{"compound": "Ca3NiAl3Si2", "space_group": "P-62m", "method": "r²SCAN+rVV10", "volume [A^3/atom]": 19.4}
{"compound": "SrNbB4", "space_group": "Cmmm", "method": "DFT (PBEsol)", "volume [A^3/atom]": 10.9}
{"compound": "Rb2NiBr5", "space_group": "I4mm", "method": "DFT (PBEsol)", "volume [A^3/atom]": 32.6}
{"compound": "Ti1 W3", "space_group": "R-3m, no. 166", "method": "PET-MAD-S 1.6 (machine-learned potential)", "volume [A^3/atom]": 16.0}
{"compound": "ZnInGe", "space_group": "P-1", "method": "SevenNet-l3i5 (machine-learned potential)", "remark": "doubtful: it relaxed to a cell whose proportions differ from the given one's by over 8%", "volume [A^3/atom]": 21.1}
{"compound": "Pt1 S4 Se2 Ta2", "space_group": "C2/m, no. 12", "method": "rVV10", "volume [A^3/atom]": 21.0}
{"compound": "Ga2 Ge2 In1 Lu3 Ni1", "space_group": "Amm2, no. 38", "method": "PET-OMat-S (machine-learned potential)", "volume [A^3/atom]": 19.4}
{"compound": "K1 Na1 Nb1 O6 Ta1", "space_group": "Pmmm, no. 47", "method": "HSE06 hybrid DFT", "volume [A^3/atom]": 12.4}
{"compound": "Bi1 P3 Rh4 S4", "space_group": "R3, no. 146", "method": "r2SCAN meta-GGA", "volume [A^3/atom]": 16.4}
{"compound": "Hf1 Sb2", "space_group": "P4/nmm, no. 129", "method": "HSE06 hybrid DFT", "volume [A^3/atom]": 24.0, "experiment": "Hf1 Sb2 (Pnnm): volume 24.00 Å³/atom (diffraction)"}
{"compound": "Cd3 Mg2 Te5", "space_group": "C2, no. 5", "method": "PET-OMAD-S (machine-learned potential)", "volume [A^3/atom]": 33.9}
{"compound": "C2 In1 Zn1 Zr4", "space_group": "Amm2, no. 38", "method": "SevenNet-l3i5 (machine-learned potential)", "volume [A^3/atom]": 17.9}
{"compound": "Cl4 Na2 Sn1", "space_group": "Cmmm, no. 65", "method": "DFT (PBEsol)", "volume [A^3/atom]": 26.5}
{"compound": "O2 Sc1 Sn1", "space_group": "R-3m, no. 166", "method": "DFT (PBEsol)", "volume [A^3/atom]": 14.7}
{"compound": "Ca2 O8 Ti3", "space_group": "C2/m, no. 12", "method": "rigid-ion Morse (force field)", "volume [A^3/atom]": 12.7}
{"compound": "Ag4 Cu1 La5", "space_group": "P4/mmm, no. 123", "method": "DFT (PBEsol)", "volume [A^3/atom]": 25.7}